Computed values

1. L10 FePd, NSP calculation: SCAN density of states within about 0.4 eV of the Fermi level 1.955 states/eV per atom
2. Ba3RhSbO7 (I4mm): DFT (r2SCAN) (remark: doubtful) density of states within about 0.4 eV of the Fermi level 0.167 states/eV per atom
3. FeMn2Te3 (R32), biaxially strained by -2.25% in the (0001) plane: WC density of states within about 0.4 eV of the Fermi level 1.036 states/eV per atom, spin polarisation near the Fermi level -39.22 %, largest spin moment on one atom 3.574 μB
4. Sb2Sr2CaFe2O8 (I4/mmm): PBE+D3(BJ) (remark: doubtful: the average over energy may be far from the value at the Fermi level itself, and can even change the other way) density of states within about 0.4 eV of the Fermi level 0.295 states/eV per atom, spin polarisation near the Fermi level -50.41 %
5. MnTe2 (Pa-3): revPBE density of states within about 0.4 eV of the Fermi level 0.572 states/eV per atom, spin polarisation near the Fermi level -3.42 %, largest spin moment on one atom 3.914 μB [experiment: ordered moment = 5 μB (pyrite, for Mn)]
6. YMn6Sn6 (P6/mmm), +2.4% uniaxial strain along [0001]: DFT-PBE density of states within about 0.4 eV of the Fermi level 0.603 states/eV per atom, spin polarisation near the Fermi level -18.52 %, largest spin moment on one atom 2.420 μB, energy relative to the unstrained cell 6.384 meV/atom, uniaxial stress, positive in tension 4.639 GPa [experiment: unstrained YMn6Sn6 (P6/mmm): ordered moment = 2.25 μB (for Mn, 2 K, neutron diffraction)]
7. Al2Sc5P7 (C2/m), biaxially strained by +2% in the (010) plane: DFT (LDA) density of states within about 0.4 eV of the Fermi level 0.182 states/eV per atom
8. PbSi2C2Sn (P3m1), on the lattice of GeSi2C2Sn: DFT-PBEsol density of states within about 0.4 eV of the Fermi level 0.301 states/eV per atom
9. VMoS4 (P-3m1): r²SCAN+rVV10 density of states within about 0.4 eV of the Fermi level 0.146 states/eV per atom, spin polarisation near the Fermi level -34.47 %, largest spin moment on one atom 0.966 μB
10. GeSi5C5Sn (P3m1): DFT (r2SCAN) density of states within about 0.4 eV of the Fermi level 0.144 states/eV per atom
11. Ta4WTi2C7 (Cm), -1.6% biaxial strain in the (001) plane: DFT (LDA) (remark: doubtful: the average over energy may be far from the value at the Fermi level itself, and can even change the other way) density of states within about 0.4 eV of the Fermi level 0.316 states/eV per atom
12. Pb3Zr3C4Ge2 (P3m1): DFT (LDA) density of states within about 0.4 eV of the Fermi level 0.407 states/eV per atom
13. V2H (I41/amd), -3% biaxial strain in the (001) plane: DFT-PBE density of states within about 0.4 eV of the Fermi level 0.712 states/eV per atom
14. Ba3Mg2Ta3Sb10 (Amm2): DFT (LDA) density of states within about 0.4 eV of the Fermi level 0.671 states/eV per atom
15. Cr3NbTa4C4 (Pm): DFT-PBEsol density of states within about 0.4 eV of the Fermi level 0.547 states/eV per atom
16. NbHfO4 (P21/c): DFT (r2SCAN) (remark: doubtful) density of states within about 0.4 eV of the Fermi level 0.528 states/eV per atom
17. TiFeTe4 (P2/m): rVV10 density of states within about 0.4 eV of the Fermi level 0.783 states/eV per atom, largest spin moment on one atom 1.646 μB
18. Cu3LiSi2 (P-3m1): DFT-PBEsol density of states within about 0.4 eV of the Fermi level 0.359 states/eV per atom
19. MnPdNi2 (Pmmm), on the lattice of MnFeNi2: DFT-PBE density of states within about 0.4 eV of the Fermi level 1.100 states/eV per atom, largest spin moment on one atom 2.701 μB
20. Hf6C5 (C2/m): DFT-PBEsol density of states within about 0.4 eV of the Fermi level 0.227 states/eV per atom
21. tetragonal Nb5Ge3: DFT-PBE density of states within about 0.4 eV of the Fermi level 0.447 states/eV per atom
22. HfGe (Cmcm): PW91 density of states within about 0.4 eV of the Fermi level 0.347 states/eV per atom
23. NbTa2CN2 (Imm2): DFT-PBE density of states within about 0.4 eV of the Fermi level 0.247 states/eV per atom, energy relative to the Amm2 order 3.293 meV/atom
24. Al7Mo6 (R-3m), uniaxial strain ε = +1.6% along [11-20]: DFT-PBEsol density of states within about 0.4 eV of the Fermi level 0.569 states/eV per atom, energy relative to the unstrained cell 3.155 meV/atom, uniaxial stress, positive in tension 4.326 GPa
25. NbTaN2 (P2/m), P = 6 GPa: LAK density of states within about 0.4 eV of the Fermi level 0.367 states/eV per atom
26. TiMo2SnS8 (C2/m), +1.6% biaxial strain in the (001) plane: DFT (r2SCAN) density of states within about 0.4 eV of the Fermi level 0.490 states/eV per atom, energy relative to the unstrained cell 3.576 meV/atom, mean in-plane stress, positive in tension 1.859 GPa
27. W2Co2CS (Pmn21), +3% uniaxial strain along [010]: DFT-PBE density of states within about 0.4 eV of the Fermi level 0.583 states/eV per atom, energy relative to the unstrained cell 0.908 meV/atom, uniaxial stress, positive in tension 1.804 GPa
28. CoNiSi4 (I41/amd), +1.6% uniaxial strain along [110], other dimensions held: rSCAN density of states within about 0.4 eV of the Fermi level 0.187 states/eV per atom
29. GaAlFe4O8 (F-43m): DFT (r2SCAN) density of states within about 0.4 eV of the Fermi level 0.348 states/eV per atom, spin polarisation near the Fermi level -100 %, largest spin moment on one atom 3.921 μB
30. MgCdW2O6 (Pmn21), -2.4% biaxial strain in the (010) plane: DFT-PBEsol (remark: doubtful: the average over energy may be far from the value at the Fermi level itself, and can even change the other way) density of states within about 0.4 eV of the Fermi level 0.356 states/eV per atom
31. GaB5N3Sb3 (P-6m2): RPBE density of states within about 0.4 eV of the Fermi level 0.212 states/eV per atom
32. Ti3CN2 (C2/m): DFT-PBEsol density of states within about 0.4 eV of the Fermi level 0.346 states/eV per atom